Calculated properties

HSE12 gives the point defect Sb_Sn in Nb3Mo3SnGe [R3] (sublattice concentration 1/4) a DOS near EF (about ±0.4 eV) of 0.300 states/eV per atom.
LDA predicts that the point defect Cd_In in Cu2In [Fd-3m] (sublattice concentration 1/8) (remark: doubtful) has a DOS near EF (about ±0.4 eV) of 0.334 states/eV per atom.
HSE06 predicts that the point defect V_Cu^0 in Pd5Cu2Sb [C2/m] (calculated in a cell of 32 atoms) has a DOS near EF (about ±0.4 eV) of 0.272 states/eV per atom.
r2SCAN gives Sr3SSe2 [Immm] a unit-cell edge length a of 4.381 Å, a lattice parameter b of 6.207 Å and a c-axis length of 13.16 Å.
r²SCAN+SOC gives HfGe2 [P6222] a DOS near EF (about ±0.2 eV) of 0.344 states/eV per atom.
r2SCAN predicts that the point defect Li_Zn (4-fold site) in Sr2Zn3InAl4 [C222] (sublattice concentration 1/9) has a unit-cell edge length a of 6.195 Å, a lattice parameter b of 6.206 Å, a c-axis length of 11.31 Å, a ⟨d⟩ from the doped site to its 4 NNs of 2.827 Å and a volumetric strain based on volume per atom of 0.842 %.
HSE06 gives the point defect Sn_Hf in rock-salt HfC [Fm-3m] (sublattice concentration 1/16) a DOS near EF (about ±0.4 eV) of 0.101 states/eV per atom.
PBEsol gives the point defect V_Sn^0 in Ti2Ir2Sn [P4/mbm] (relative to the pure elements, supercell of 30 atoms) a formation energy E_f of 2.59 eV.
HISS gives Fe2Al [I41/amd] a computed electronic band gap of 0.00 eV.
r²SCAN+SOC gives a (110)-oriented Bi2Pd surface [Fm-3m] (film thickness 11.9 Å) a DOS near EF (about ±0.2 eV) of 0.350 states/eV per atom.
r2SCAN gives NbNi14Zn [P4/mmm] a DOS near EF (about ±0.4 eV) of 0.968 states/eV per atom, a spin polarization near the Fermi level of -66.56 % and a largest on-site spin moment of 0.984 μB.
PBEsol gives Pb2SeTe [P4/nmm] a computed largest energy gap near the Fermi level of 0.282 eV and a computed energy gap between occupied and unoccupied states of 0.282 eV. In the lab, PbSe0.5Te0.5 (alloy, Fm-3m) shows a band gap of 0.3 eV (300 K, optical gap).